| formula | space group | functional | remark | enthalpy of formation [eV per atom] | experiment |
|---|---|---|---|---|---|
| Sr2YScPt4Zn2 | C222 | AM05 | - | -0.77 | - |
| La3CuN3 | P4/mmm | PBEsol | - | -1.19 | - |
| Ba2Ca2P2O | I4/mmm | mBEEF | - | -1.87 | - |
| Ti2Rh2Co3Ni | Fmmm | LDA | doubtful: it includes the strain energy of another functional's geometry | -0.46 | - |
| HfTaV4 | F-43m | PET-OMat-S (machine-learned potential) | - | -0.04 | - |
| AgMnCdAlO4 | I-4 | rSCAN | doubtful: it includes the strain energy of another functional's geometry | -1.85 | - |
| La3Zn2 | I4/mmm | r2SCAN | - | -0.27 | - |
| BaCu2GeSe4 | I222 | PBEsol | - | -0.67 | - |
| Ti4Ru3Cu | Pmmm | optB88-vdW | doubtful: it includes the strain energy of another functional's geometry | -0.59 | - |
| BaGa2B2O7 | R32 | r2SCAN | - | -2.52 | - |
| CaNb2O6 | C2/m | optPBE-vdW | - | -3.14 | CaNb2O6 (Pbcn): formation enthalpy = -2664 kJ/mol (powder, 298.15 K) |
| ZrTaNb2Ge2 | P4mm | WC | doubtful: it includes the strain energy of another functional's geometry | -0.51 | - |
| Cs2NaAlH6 | Fm-3m | r2SCAN+D3(BJ) | - | -0.36 | - |
| RhPdZn2 | P4/mmm | r2SCAN | - | -0.56 | - |
| Ti3Mo | P4/nmm | MACE-MPA-0 (machine-learned potential) | - | -0.02 | - |
| V3Ru2Ir | C2/m | rVV10 | doubtful: it includes the strain energy of another functional's geometry | -0.25 | - |